Computed values

Ag2Sn3Se8 (100) surface (C2/m), thickness t = 12.5 Å
functional: r2SCAN+rVV10
surface energy: 0.1 J/m^2

Ga3Al2B3P8 (P222), substitutional Sn on the Ga site (site 2 of 2), sublattice concentration 1/6
functional: r2SCAN+D3(BJ)
computed largest gap near EF: 1.026 eV
computed energy of the lowest unoccupied state relative to the highest occupied state: 0.000 eV

Mo4Se7S (R3m), sheet, 2 layers
functional: SevenNet-l3i5+D3(BJ) (machine-learned potential)
cleavage energy: 0.5 J/m^2

CaCuPtGe2 (I-4m2)
functional: OFR2
remark: doubtful: it includes the strain energy of another functional's geometry
ΔHf: -0.6 eV/atom

Sc4PtNi2Au (11-20) surface (R-3m), thickness t = 6.8 Å
functional: hybrid DFT (HSE06)
DOS within ~0.2 eV of EF: 0.480 states/eV per atom

Ba2Se3 (010) surface (P-1), thickness t = 4.9 Å
functional: HISS
computed Eg: 2.9 eV

Al2SbBi (110) surface (I-42d), thickness t = 4.4 Å
functional: DFT-PBEsol
valence band maximum below the vacuum level: 4.9 eV

NbV6Mo2 (C2/m), (001) surface, 8.7 Å film
functional: HISS
work function φ: 3.6 eV

MoP (P-6m2), F substituting for P, 5.56% F
functional: TM
DOS within ~0.4 eV of EF: 0.479 states/eV per atom

BaCu2P2 (101) surface (I4/mmm), thickness t = 11.3 Å
functional: DFT-PBEsol
work function φ: 4.6 eV

Co2Ni3PtCu8 (C2)
functional: DFT-PBEsol
mean Pt–neighbor distance (12 nearest neighbors): 2.551 angstrom
mean Ni–neighbor distance (12 nearest neighbors): 2.514 angstrom

Al2PSb (11-20) surface (R3m), thickness t = 10.3 Å
functional: DFT (r2SCAN)
valence band maximum below the vacuum level: 5.2 eV

CrPd14Te (P4/mmm), neutral Pd vacancy defect (site 4 of 5), supercell size: 32 atoms
functional: DFT-PBEsol
DOS within ~0.4 eV of EF: 1.205 states/eV per atom
spin polarisation near the Fermi level: 18.72 %
max. atomic spin moment ms: 2.982 μB

La2Cu3ZnAl4 (P-4m2), neutral Al on the La site, 30-atom supercell, elemental reference states
functional: DFT-PBEsol
E_form: 3.0 eV

Zr2InAl (110) surface (Pmmm), thickness t = 10.0 Å
functional: hybrid DFT (HSE06)
DOS within ~0.2 eV of EF: 0.589 states/eV per atom

Mg2GeSiN4 (Pmn21), (010) surface, 11.4 Å film
functional: DFT-PBEsol
conduction band minimum below the vacuum level: 2.5 eV

DyCo2Si2 (I4/mmm)
functional: DFT-PBEsol
mean atomic volume: 14 Å³/atom
measured: volume 14.71 Å³/atom (diffraction)

NbRu3 (I4/mmm)
functional: DFT-PBEsol
mean atomic volume: 14 Å³/atom

BaMgF4 (Cmc21)
functional: hybrid DFT (HSE06)
computed largest gap near EF: 9.169 eV
computed energy of the lowest unoccupied state relative to the highest occupied state: 9.169 eV
measured: optical gap 9.5 eV (absorption onset from transmission and excitation spectra)

FeCoNi (Pnma)
functional: PET-OMat-S (machine-learned potential)
mean atomic volume: 11 Å³/atom

MgHf2C (P63/mmc), substitutional Cd on the Mg site, sublattice concentration 1/8
functional: AM05
DOS within ~0.4 eV of EF: 0.640 states/eV per atom

D022 TaPd3, substitutional Mo on the Pd site (site 1 of 2), sublattice concentration 1/27
functional: BLYP
DOS within ~0.4 eV of EF: 0.497 states/eV per atom

AgSnBi (110) surface (I4mm), thickness t = 11.9 Å
functional: HISS
work function φ: 4.2 eV

Ba2SO5 (C2)
functional: DFT (LDA)
mean atomic volume: 17 Å³/atom